InCu4Sn (F-43m, no. 216) by r²SCAN => incompressibility 111 GPa
LaIrGeN (P4/nmm, no. 129) by TM => atomic volume 17.2 Å³/atom
VRh (P2/m, no. 10), (001) plane strained biaxially by +2%, remaining dimensions unchanged by r²SCAN (remark: without LO-TO splitting) => highest phonon wavenumber at q = 0 (without LO–TO splitting) 278 cm^-1
Bi2O2S (Pnnm), +1% uniaxial strain along [001] by HSE => atomic volume 18.0 Å³/atom
Ga2AlBSb4 (P-42m, no. 111) by PET-OMAD-S (machine-learned potential) (remark: without LO-TO splitting) => highest phonon wavenumber at q = 0 (without LO–TO splitting) 469 cm^-1
Pd2NiGe4 (R-3m, no. 166) by HSE => mean density of states in a window of roughly ±0.2 eV centred on EF 0.292 states/eV per atom
Ti4Pt3NiGe4 (R3m, no. 160) by PET-OMat-S (machine-learned potential) => Voigt–Reuss–Hill shear modulus 61.88 GPa, polycrystalline Young's modulus (Hill) 163.0 GPa, second-order elastic constant C11 238.9 GPa, second-order elastic constant C12 109.3 GPa, second-order elastic constant C13 95.69 GPa, second-order elastic constant C33 255.9 GPa
ordered Mg0.5Zn0.5S (Pmc21, no. 26) by AM05 => orientationally averaged electronic relative permittivity εr,∞ 4.873, mean long-wavelength refractive index 2.208
beta-BaHfP2O8, +0.75% (0001) biaxial strain by GGA-PBEsol => minimum optical phonon frequency ω_min at the Γ point (imaginary modes negative) 30.66 cm^-1, orientationally averaged electronic relative permittivity εr,∞ 3.079, mean long-wavelength refractive index 1.755, Δn (ne − no) -0.013
ordered Si0.2Ge0.8 (R3m, no. 160) by HISS => theoretical smallest valence-to-conduction band gap at the same k-point 1.391 eV; vs measured: Si0.2Ge0.8 (hexagonal (lonsdaleite, 2H) random alloy, P63/mmc): band gap 0.57 eV (nanostructure, 4 K, photoluminescence)
CaV2O6 (C2/m, no. 12), -1% [001] uniaxial strain by vdW-DF2 => atomic volume 15.0 Å³/atom
Fe5Al4Si (P4/mmm, no. 123), -3% (110) biaxial strain by GGA-PBEsol => mean density of states in a window of roughly ±0.2 eV centred on EF 0.985 states/eV per atom, spin polarisation of the electronic states near the Fermi level -46.56 %, max. atomic spin moment ms 0.699 μB, strain energy 29.62 meV/atom, mean in-plane stress (negative in compression) -14.99 GPa
LaY3Sb2Se2 (Pm, no. 6), (100) plane strained biaxially by -1.5%, remaining dimensions unchanged by HSE => theoretical E_gap 0.00 eV
W2TiSiC4 (P3m1, no. 156), -1% (0001) biaxial strain by r²SCAN => minimum optical phonon frequency ω_min at the Γ point (imaginary modes negative) 66.41 cm^-1
Zr5Ga (P4/mmm) by r2SCAN+SOC => mean density of states in a window of roughly ±0.2 eV centred on EF 1.130 states/eV per atom
Ti4In3 (P6/mmm, no. 191) by SevenNet-0 (machine-learned potential) => E_f 0.04 eV atom⁻¹
ordered AuAlSe0.5S1.5 (P1, no. 1) by r²SCAN => average distance from Se to its 4 nearest neighbors 2.504 Å
AgPdP (F-43m, no. 216) by HSE => atomic volume 16.7 Å³/atom
Nb8Sn (Fmmm, no. 69) by mBEEF (remark: doubtful: it includes the strain energy of another functional's geometry) => E_f -0.06 eV atom⁻¹
WIrTiAl (F-43m) by HSE => net magnetic moment μ 0.49 μ_B/atom
RbCN (Pmmn, no. 59) by optB88-vdW => directional harmonic mean hole mass ⟨1/mh*⟩⁻¹ 2.311 mₑ
ordered Sr0.5Ca0.5Cd (Fm-3m, no. 225), at the lattice parameters of SrCaAg2 by r2SCAN+SOC => mean density of states in a window of roughly ±0.2 eV centred on EF 0.628 states/eV per atom, average vF 6.265 10⁵ m/s
NaSr2LaSe4 (P2/m, no. 10), -1.5% (001) biaxial strain by r²SCAN => atomic volume 29.0 Å³/atom
ordered Sc0.5In0.25Al0.25N (Cmmm, no. 65), (100) plane strained biaxially by -3%, remaining dimensions unchanged by TASK => theoretical E_gap 1.55 eV